Simulation summary

| compound | space group | system | theory | remark | result | measured |
|---|---|---|---|---|---|---|
| C2MoV | P3m1, No. 156 | 2/2 superlattice | DFT (LDA) | - | mean density of states in a window of roughly ±0.4 eV centred on EF 0.635 states/eV per atom | - |
| PdNiGe | P4/nmm | - | DFT (r2SCAN) | - | mean density of states in a window of roughly ±0.4 eV centred on EF 0.208 states/eV per atom | - |
| Mn2Al4GaGe | P-3m1 | 2 + 2 superlattice | EV93 | - | mean density of states in a window of roughly ±0.4 eV centred on EF 0.592 states/eV per atom; degree of spin polarisation around EF -36.52 %; largest on-site spin moment 1.621 Bohr magnetons | - |
| Ni4SnBiSb2 | Pmm2 | 1 + 1 superlattice | DFT (PBEsol) | - | mean density of states in a window of roughly ±0.4 eV centred on EF 0.533 states/eV per atom | - |
| Ni | Fm-3m | - | DFT (LDA) | - | mean density of states in a window of roughly ±0.4 eV centred on EF 1.523 states/eV per atom; degree of spin polarisation around EF -60.71 %; largest on-site spin moment 0.633 Bohr magnetons; magnetocrystalline anisotropy energy (MAE, easy axis positive) 0.000 meV atom⁻¹; uniaxial magnetocrystalline anisotropy constant Ku (positive for easy axis) 0.000 MJ/m³; orbital magnetic moment of the most magnetic element 0.046 Bohr magnetons | ordered moment = 0.62 μB (for Ni, neutron scattering), magnetic anisotropy constant = -0.005 MJ/m³ (fcc, 298 K) |
| C2VW | Imm2, No. 44 | - | DFT (PBEsol) | - | mean density of states in a window of roughly ±0.4 eV centred on EF 0.661 states/eV per atom | - |
| Mo3Si2W3 | R32, No. 155 | 1/1 superlattice | hybrid DFT (HSE06) | - | mean density of states in a window of roughly ±0.4 eV centred on EF 0.366 states/eV per atom | - |
| Co2C | Pnnm | - | r2SCAN+SOC | - | mean density of states in a window of roughly ±0.4 eV centred on EF 0.982 states/eV per atom | - |
| NiPdSc2 | P4/mmm, No. 123 | 2/2 superlattice | DFT (PBEsol) | - | mean density of states in a window of roughly ±0.4 eV centred on EF 0.691 states/eV per atom | - |
| Co2MnSn | P4/mmm, No. 123 | - | DFT (LDA) | - | mean density of states in a window of roughly ±0.4 eV centred on EF 0.603 states/eV per atom; degree of spin polarisation around EF 24.27 %; largest on-site spin moment 2.996 Bohr magnetons | Co2MnSn (L2_1, Fm-3m): ordered moment = 3.6 μB (for Mn) |
| AgIn2SnSr | I4mm, No. 107 | - | DFT (PBEsol) | - | mean density of states in a window of roughly ±0.4 eV centred on EF 0.257 states/eV per atom | - |
| SiTaTi | P4/mbm, No. 127 | 1/1 superlattice | DFT (PBEsol) | - | mean density of states in a window of roughly ±0.4 eV centred on EF 0.617 states/eV per atom | - |
| Ir3Nb2Ru3 | P-6m2, No. 187 | 1/1 superlattice | DFT (LDA) | - | mean density of states in a window of roughly ±0.4 eV centred on EF 0.974 states/eV per atom | - |
| Ga2HgNi2Zn | Pmmm, No. 47 | 1/1 superlattice | WC | doubtful: the average over energy may be far from the value at the Fermi level itself, and can even change the other way | mean density of states in a window of roughly ±0.4 eV centred on EF 0.408 states/eV per atom | - |
| Hf2ZrTiN2 | P2/m | 2 + 2 superlattice | DFT (PBEsol) | - | mean density of states in a window of roughly ±0.4 eV centred on EF 0.759 states/eV per atom | - |
| NiPtZn6 | P4/mmm, No. 123 | 1/1 superlattice | DFT (r2SCAN) | - | mean density of states in a window of roughly ±0.4 eV centred on EF 0.255 states/eV per atom | - |